Computed values

AlN (space group Fm-3m) by r2SCAN+rVV10 => lattice thermal conductivity in its best direction at 300 K by the Boltzmann equation in r2SCAN 79.52 W/(m K)
orthorhombic Co2 Pt1 (space group Pnma, No. 62) by r2SCAN => density 13.82 g/cm³, energy above competing phases 40 meV/atom, cohesive energy 5.10 eV/atom, states at Fermi level 0.74 per eV per atom
half-Heusler NbCoSn, carriers: holes by PBEsol, with HSE06's band energies => hole mobility from full matrix elements, along the best axis 72 cm²/(V s), weighted hole mobility, the mobility times the density-of-states mass to the power 3/2 360 cm²/(V s), momentum relaxation time of holes 38 fs, size of the Seebeck coefficient with 10¹⁸ holes per cm³, by that model 600 μV/K, acoustic phonons' share of the holes' resistance, to the nearest 5% 25 %, holes' density-of-states mass on HSE06's bands 2.91 mₑ
rhombohedral Al1 Se1 (space group R3m, No. 160) by HSE06+D3 => computed least direct gap 3.06 eV, density 3.68 g/cm³, energy above competing phases 40 meV/atom
cubic Ca3 In1 Te4 (space group Pm-3m, No. 221) by r2SCAN => bulk modulus 41 GPa
ZnAs2 (space group I4122) by HSE06 => computed least direct gap 1.49 eV, density 5.50 g/cm³, energy above competing phases 74 meV/atom; vs expt.: ZnAs2 (monoclinic, P21/c): band gap = 1.05 eV (exciton optical spectroscopy); ZnAs2 (orthorhombic): density = 5.08 g/cm³
cubic Ru2 Sc1 Ti1 (space group Fm-3m, No. 225), (311) face by PBEsol => surface energy 2.64 J/m2
monoclinic Nb1 Te3 Ti1 (space group Cm, No. 8) by r2SCAN+D4 => shear modulus 19 GPa, Young's modulus 50 GPa
trigonal O6 Sn2 Zr1 (space group P-31m, No. 162) by r2SCAN => lattice thermal conductivity in its best direction at 300 K by the Boltzmann equation in r2SCAN 17.68 W/(m K), rise in the lattice thermal conductivity in r2SCAN at 300 K with one isotope of each element 2.7 %
orthorhombic O3 Se1 Si2 (space group Ima2, No. 46) by r2SCAN => electronic permittivity by r2SCAN 2.77
orthorhombic Ge1 Hf1 N1 Ti2 (space group Cmcm, No. 63) by r2SCAN => energy of formation -1.23 eV/atom
trigonal Ge2 O6 Sn1 (space group P321, No. 150), (10-10) face by r2SCAN => surface energy 1.49 J/m2
orthorhombic Cu1 Na1 O1 (space group Cmme, No. 67), (100) face by r2SCAN => surface energy 0.48 J/m2
SrSb4Se4 (space group P-3m1) by vdW-DF-cx => volume 28.3 Å³/atom
tetragonal Ge1 P2 Se2 Zn3 (space group I-42d, No. 122) by r2SCAN+rVV10 => lattice thermal conductivity along a at 300 K by the Boltzmann equation in r2SCAN 10.79 W/(m K), lattice thermal conductivity along b at 300 K by the Boltzmann equation in r2SCAN 10.79 W/(m K), lattice thermal conductivity along c at 300 K by the Boltzmann equation in r2SCAN 9.40 W/(m K), free path beyond which half of the heat is carried at 300 K by the Boltzmann equation in r2SCAN 416.0 nm, mean lattice thermal conductivity with one isotope of each element at 300 K by the Boltzmann equation in r2SCAN 10.57 W/(m K), share of the heat-carrying phonons' scattering that is by four-phonon collisions at 300 K by the Boltzmann equation in r2SCAN 7.9 %
tetragonal Ca1 Hf1 Ni2 Sb2 (space group P-4m2, No. 115) by r2SCAN => bulk modulus 99 GPa